cubic perovskite PbCsF3, +0.75% [001] uniaxial strain by DFT-HSE06 => theoretical energy gap 3.70 eV
Cu2ZnPbS4 (space group Pmn21) by PET-OMAD-S (machine-learned potential) => cell volume per atom 20.1 Å³ per atom
CrMoSe6 (space group Fm-3m), in the MoCrS6 lattice by DFT (LDA) => magnetic moment 0.14 μ_B/atom
NiCo2Mn (space group Pmma) by DFT-PBE => N(E) within ~0.2 eV of E_F 1.613 states/eV per atom, degree of spin polarisation around E_F 6.60 %, largest atomic spin magnetic moment 2.500 μ_B
InSc2YN4 (space group I4/mmm), shear strain of +2.25% between the [110] and [001] directions by PET-MAD-S 1.6+D3(BJ) (machine-learned potential) => energy difference ΔE with respect to the unstrained lattice 2.457 meV per atom, shear stress component 2.854 GPa
MoReS3Se (space group P3m1) by DFT-r2SCAN => magnetic moment 0.11 μ_B/atom
ScTaNO (space group P-6m2) by DFT-PBE (remark: doubtful: it includes the strain energy of another functional's geometry) => formation energy from the elements -1.83 eV/atom
Li8SiGeO8 (space group Amm2), -1.6% [010] uniaxial strain by HSE06@PBE => theoretical min. direct gap 6.547 eV
rhombohedral TiBaO3, -3% equibiaxial strain in (0001) by GW (G0W0@PBE) => theoretical energy gap 3.54 eV [experiment: unstrained TiBaO3 (P4mm): band gap 3.2 eV]
Bi2O2Te (space group R3m), at p = 8 GPa by rev-vdW-DF2 => cell length a 3.805 angstrom, cell length c 22.83 angstrom, theoretical density 10.05 g/cm^3, ⟨d_NN⟩ 2.526 angstrom, shortest center-to-vertex distance in the Te coordination polyhedron 2.935 angstrom, longest Te–neighbour distance in the first coordination sphere 2.935 angstrom
V2CdZnO7 (space group C2/m), C2 ordering, 67% unlike pairs by PET-OMAD-S (machine-learned potential) => cell volume per atom 12.9 Å³ per atom
Sc7YN8 (space group Cmmm) by DFT-PBE => N(E) within ~0.4 eV of E_F 0.037 states/eV per atom
Ga2Se2Te (space group R-3m), on the lattice of Sb2Se2Te by rev-vdW-DF2 => ⟨d_NN⟩ 2.744 angstrom, average distance from the Ga site to its 6 nearest neighbors 2.875 angstrom
WSnO5 (space group Pm), -1% equibiaxial strain in (001) by DFT-PBEsol => energy difference ΔE with respect to the unstrained lattice 2.839 meV per atom, direction-averaged in-plane stress σ_ip (positive for tension) -2.972 GPa
CuCoNb (space group Imma), -2.4% [001] uniaxial strain by DFT-PBEsol => magnetic moment 0.10 μ_B/atom
MoWS2Se2 (space group Pm), +1% equibiaxial strain in (001) by GFN1-xTB (tight binding) (remark: doubtful: it relaxed to a cell whose proportions differ from the given one's by over 8%) => energy difference ΔE with respect to the unstrained lattice 2.160 meV per atom, direction-averaged in-plane stress σ_ip (positive for tension) 1.854 GPa
WC (space group Fm-3m), in the TaC lattice by DFT-PBEsol => N(E) within ~0.2 eV of E_F 0.584 states/eV per atom
NbTaAl2N4O2 (space group P1), +2% equibiaxial strain in (001) by DFT-PBE => energy difference ΔE with respect to the unstrained lattice 6.189 meV per atom, direction-averaged in-plane stress σ_ip (positive for tension) 3.122 GPa
Zn3MgO4 (space group Amm2), -3.6% equibiaxial strain in (010) by DFT-PBEsol => harmonic average of the effective mass of holes over crystal directions 0.623 m₀, energy difference ΔE with respect to the unstrained lattice 21.99 meV per atom, direction-averaged in-plane stress σ_ip (positive for tension) -7.960 GPa
SnGeSi2O8 (space group C2), +2% uniaxial strain along [100] by DFT-PBE => theoretical min. direct gap 3.308 eV
CdMgBr4, 2D slab by DFT-PBEsol => ⟨d_NN⟩ 2.693 angstrom, thickness between the outermost atoms 3.101 angstrom, cell length a 3.887 angstrom, cell parameter along the b axis 6.754 angstrom, average distance from the Br site to its 3 nearest neighbors 2.723 angstrom
NbAlLu4O10 (space group Cc), +1.5% equibiaxial strain in (001) by DFT-PBE => harmonic average of the effective mass of holes over crystal directions 3.924 m₀, direction-averaged in-plane stress σ_ip (positive for tension) 2.184 GPa
LaSr (space group P-6m2) by DFT-PBEsol => N(E) within ~0.2 eV of E_F 1.692 states/eV per atom, mean Fermi velocity ⟨v_F⟩ 2.312 10⁵ m/s, energy relative to the Cmmm phase -22.16 meV per atom
GaTlSb2 (space group P4/mmm) by DFT-PBEsol (remark: doubtful) => mean Fermi velocity ⟨v_F⟩ 9.077 10⁵ m/s